Calculated properties

Si3N4, (0001) film, about 7 Å thick by HSE06@PBE -> theoretical minimum direct energy gap 3.322 eV
CdSnAs2 (R-3m), (11-20)-oriented surface, 4.0 Å thick film by RPBE -> theoretical minimum direct energy gap 1.471 eV [lab value: bulk CdSnAs2 (I-42d): band gap 0.26 eV]